We ran PBEsol on MoMn5Ir2 (space group Amm2) (-0.8% biaxial strain in the (010) plane) and found that its a-axis length is 4.060 Å, its cell parameter along the b axis is 5.250 Å, its lattice parameter c is 8.924 Å, its crystallographic density Dx is 13.19 g/cm3, its average nearest-neighbor distance is 2.467 Å and its minimum first-shell distance around Mn is 2.424 Å. We ran PBE on rhombohedral sodium lanthanum oxide (space group R-3m) (remark: doubtful) and found that its minimum optical phonon frequency ω_min at the Γ point (imaginary modes negative) is 113.7 cm-1. When Sc2InN3 (space group I4/mmm) is calculated with LAK, the computed minimum vertical band gap is 1.189 eV. When Na4Mn2O5 (space group Fddd) is calculated with PBE+U, the enthalpy of formation is -1.89 eV/atom. We ran PET-OMat-S (machine-learned potential) on rhombohedral Mg2SeTe (space group R3m) and found that its minimum optical phonon frequency ω_min at the Γ point (imaginary modes negative) is 43.95 cm-1. When Sn8C7Ge (space group P3m1) (-0.8% biaxial strain in the (0001) plane) is calculated with LDA, the computed energy gap is 0.00 eV. When tetragonal calcium zirconate (space group P4mm) is calculated with PBE, the CBM effective mass is 0.67 m_e. We ran GFN1-xTB (tight binding) on tetragonal Si2GeSn (space group P-4m2) and found that its V/N is 24.9 Å^3/atom. We ran r2SCAN on Ba3WO6 (space group R-3) and found that its V/N is 18.5 Å^3/atom. We ran r2SCAN+D3(BJ) on monoclinic Sn2GeSiO8 (space group P2/m) ((001) biaxial strain, ε = +1.5%) and found that its hole effective mass mh* harmonically averaged over directions is 1.581 m_e. We ran PBE+D3(BJ) on Bi4Sb2Te5Se (space group P3m1) (+2% biaxial strain in the (0001) plane) and found that its a-axis length is 4.434 Å, its lattice parameter c is 22.96 Å, its crystallographic density Dx is 7.630 g/cm3, its average nearest-neighbor distance is 3.071 Å, its minimum first-shell distance around Bi is 3.011 Å and its distance from bismuth to the furthest atom in its first coordination sphere is 3.264 Å. We ran HSE06 on a sheet of CrOF and found that its ionization energy is 8.41 eV. We ran PBEsol on tetragonal BaNa4S2Br2 (space group P4/mmm) and found that its CBM effective mass is 0.33 m_e. We ran PBE on cubic HfSnO3 and found that its computed energy gap is 1.77 eV. We ran PET-MAD-S 1.6 (machine-learned potential) on wurtzite CdS (space group P63mc) (remark: without LO-TO splitting) and found that its ω_max(Γ) is 301 cm-1. When CdS (F-43m) is measured, the highest zone-centre phonon is 246 cm⁻¹ (film, 4.1 nm, 100 K, in situ resonant Raman). We ran PBE+D3(BJ) on hexagonal zirconium trichloride (space group P63/mcm) ((10-10) biaxial strain, ε = -1.2%) and found that its lattice parameter c is 5.926 Å, its crystallographic density Dx is 3.241 g/cm3, its average nearest-neighbor distance is 2.535 Å, its minimum first-shell distance around Zr is 2.533 Å, its distance from zirconium to the furthest atom in its first coordination sphere is 2.536 Å and its strain perpendicular to the (10-10) plane is 0.618 %. Experiment gives unstrained ZrCl3 (phase not stated) a density of 3.05 g/cm³. Experiment gives unstrained ZrCl3 (β-TiCl3 type, P63/mcm) c = 6.14 Å (X-ray diffraction). We ran PBEsol on BaFe2PAs (space group I4mm) and found that its a-axis length is 3.832 Å, its lattice parameter c is 12.27 Å, its crystallographic density Dx is 6.545 g/cm3, its average nearest-neighbor distance is 2.428 Å, its minimum first-shell distance around Ba is 3.316 Å and its distance from barium to the furthest atom in its first coordination sphere is 4.221 Å. When In2STe2 (space group R3m) is calculated with PBE+D3(BJ), the enthalpy of formation is -0.34 eV/atom. We ran SevenNet-l3i5 (machine-learned potential) on ScLaInAlO6 (space group R3) and found that its VRH shear modulus G is 71.38 GPa, its Hill-averaged Young's modulus is 184.7 GPa, its C11 is 283.7 GPa, its C12 is 131.9 GPa, its C13 is 84.43 GPa and its C33 is 207.0 GPa. When orthorhombic AlIn3Sb2Bi2 (space group Fmm2) (uniaxially strained by +1% along [010]) is calculated with PBE, the electronic density of states near the Fermi level (within about 0.2 eV) is 0.307 states/eV per atom, the E(ε) − E(0) is 0.247 meV atom⁻¹ and the uniaxial stress (+ tensile, − compressive) is 0.265 GPa. We ran PBE on orthorhombic lanthanum gallate (space group Imma) (uniaxially strained by -1.5% along [001]) and found that its hole effective mass mh* harmonically averaged over directions is 1.488 m_e, its E(ε) − E(0) is 2.159 meV atom⁻¹ and its uniaxial stress (+ tensile, − compressive) is -3.627 GPa. When orthorhombic Co-Ag-Cu compound CoAg2Cu (space group Pmm2) ((001) biaxial strain, ε = +3%) is calculated with MS2 (remark: doubtful), the average Fermi velocity is 6.186 10⁵ m/s. When trigonal ZnCd3Se2Te2 (space group P3m1) is calculated with PBEsol, the bulk modulus K is 48 GPa. We ran PBEsol on tetragonal cesium zinc bromide (Cs3ZnBr5) (space group I4/mcm) ((001) biaxial strain, ε = -3%) and found that its V/N is 36.7 Å^3/atom.